α-Ti (P63/mmc): calculated and measured properties

Bulk modulus
- calculated, PBE: 112 GPa
- calculated, r2SCAN: 117.6 GPa
- calculated, LAK: 117 GPa
- calculated, optB88-vdW: 116 GPa
- calculated, vdW-DF3-opt2: 118 GPa
- calculated, PBE0: 130 GPa
- calculated, HSE06: 127 GPa
- calculated, RPA, on the r²SCAN structure: 113 GPa
- calculated, LDA: 127 GPa
- calculated, EAM (force field): 105.7 GPa
- calculated, PET-MAD, Reuss's bound at 300 K, on a structure that the potential relaxed and DFT didn't: 98.4 GPa
- calculated, revTPSS: 121 GPa
- calculated, RPBE: 105 GPa
- calculated, PBEsol: 119.2 GPa
- experiment: 108.4 GPa (α)
- experiment: 107 GPa (hcp, polycrystal)

Superconducting temperature
- calculated, r²SCAN, by McMillan's formula: 2.4 K
- calculated, r²SCAN, by Allen and Dynes formula: 2.5 K
- calculated, r2SCAN: 2.1 K
- calculated, isotropic Eliashberg theory in r²SCAN: 2.1 K
- experiment: 0.39 K

Density
- calculated, r²SCAN+rVV10: 4.63 g/cm³
- calculated, PBE: 4.583 g/cm³
- calculated, PBEsol: 4.761 g/cm³
- calculated, LDA: 4.954 g/cm³
- calculated, r2SCAN: 4.59 g/cm³
- experiment: 4540 kg/m³, or 4.54 g/cm³ (at STP)
- experiment: 4.51 g/cm³ (α, hexagonal close-packed, 298 K)
- experiment: 4.507 g/cm³ (hexagonal, 298 K)
- experiment: 4.5 g/cm³ (298 K)